First-principles data

tetragonal K1 La1 O5 Rb1 Sb1 (P4/nmm, #129) by DFT-r2SCAN → volume per atom 17.7 Å^3/atom
hexagonal Al2 Ta1 (P6/mmm, #191) by DFT-r2SCAN → volume per atom 16.0 Å^3/atom
trigonal Al1 K1 Mg2 Te4 (P3_121, #152) by HSEsol → volume per atom 33.9 Å^3/atom
monoclinic potassium bisulfate (KHSO4) (P2_1/m, #11) by r2SCAN+rVV10 → volume per atom 13.3 Å^3/atom [measured: KHSO4 (Pbca): volume = 13.96 Å³/atom (294 K, diffraction)]
Nb2MoB8 (C2/m) by DFT-PBE → volume per atom 9.5 Å^3/atom
monoclinic Ga1 Li1 O4 Zn2 (Pc, #7) by r2SCANh → volume per atom 11.2 Å^3/atom
Th3PaO8 (P4/mmm) by DFT-r2SCAN → volume per atom 14.4 Å^3/atom
tetragonal Hf3 Pt7 Ru2 (P4/mmm, #123) by DFT-r2SCAN → volume per atom 15.8 Å^3/atom